Compound & Symmetry & Case & observed & Theory & Remark & Volume per atom [Å^3/atom] \\
\hline
ordered CoGe0.25Si0.75 & R3 & (10-10) in-plane biaxial strain of -1.2% & - & GFN1-xTB (tight binding) & - & 11.5 \\
BiF3 & Pnma & - & BiF3 (Fm-3m): volume = 12.09 Å³/atom (295 K, diffraction) & GGA-PBEsol & - & 13.3 \\
Ga5AlAs6 & C222 & +1% biaxial strain in the (001) plane & - & MACE-MPA-0 (machine-learned potential) & - & 23.8 \\
Hf2Zr2C3As & R-3m & - & - & GGA-PBEsol & - & 14.1 \\
PbCdS2 & P3m1 & - & - & GGA-PBEsol & - & 28.9 \\
LaLuAl2O6 & I-42m & +1.5% biaxial strain in the (001) plane & - & GGA-PBE & - & 10.8 \\
GeSi2O6 & C222 & +0.8% [001] uniaxial strain & - & vdW-DF-cx & - & 14.7 \\
rutile NiF2 & P42/mnm & (001) in-plane biaxial strain of -2.4% & unstrained NiF2 (P42/mnm): volume = 11.11 Å³/atom (diffraction) & GGA-PBEsol & - & 10.6 \\
Sr2PdWO6 & Fm-3m & - & - & GGA-PBEsol & - & 13.1 \\
HfNbN2 & P-6m2 & - & - & GGA-PBEsol & - & 11.0 \\
Sb3N5 & Imm2 & - & - & GGA-PBEsol & doubtful: it relaxed to a cell whose proportions differ from the given one's by over 8% & 12.8 \\
MgZnGe2O6 & R3 & - & - & SevenNet-l3i5 (machine-learned potential) & - & 10.2 \\
ScGaAl2O6 & R3 & - & - & GGA-PBE & - & 9.9 \\
CdAlInTe4 & I-4 & - & - & r²SCAN & - & 34.4 \\
NaMoS3 & Pm-3m & at 3 GPa & - & MACE-MPA-0 (machine-learned potential) & - & 20.4 \\
zinc-blende SnC & - & - & - & RPBE & - & 17.1 \\
Hf3TiN4 & R-3m & +2.4% biaxial strain in the (10-10) plane & - & PET-MAD-S 1.6 (machine-learned potential) & - & 11.5 \\
VPtSSe3 & P3m1 & - & - & r2SCAN+D3(BJ) & - & 20.1 \\
In3P2Sb & P3m1 & - & - & LDA & - & 27.7 \\
In8P3NAs4 & R3m & - & - & revPBE & - & 27.4 \\
HfW2TaO8 & P2/m & - & - & GGA-PBEsol & - & 11.6 \\
GaVS4 & Cmmm & at 3 GPa & - & MACE-MPA-0 (machine-learned potential) & - & 18.0 \\
kalsilite (KAlSiO4) & P63 & (0001) in-plane biaxial strain of -1% & unstrained KAlSiO4 (P63): volume = 14.32 Å³/atom (diffraction) & PET-OMat-S (machine-learned potential) & - & 14.7 \\
InGaCl2Br2 & C2/m & (100) in-plane biaxial strain of -2% & - & LDA & - & 24.3 \\
delta-Pd2Al3 & P-3m1 & (11-20) in-plane biaxial strain of -1.5% & - & MEAM (force field) & - & 14.6 \\
Ti3WSi4 & Pmmm & - & - & GGA-PBE & - & 14.7 \\
VCl2Br2 & Cm & at 3 GPa & - & vdW-DF2 & - & 24.8 \\
WMoN2 & P63/mmc & +0.8% biaxial strain in the (0001) plane & - & GGA-PBEsol & - & 10.0 \\
SnGe & R3m & +2% biaxial strain in the (0001) plane & - & MACE-MPA-0 (machine-learned potential) & - & 30.2 \\
Ti2Nb3N5 & C2/m & +2% uniaxial strain along [100] & - & PET-MAD-S 1.6 (machine-learned potential) & - & 10.3 \\
Mg3Se2S & Cmc21 & (010) in-plane biaxial strain of +0.5% & - & PET-OMat-S (machine-learned potential) & - & 25.7 \\
WSi2C3 & P3m1 & - & - & TPSS & - & 11.2 \\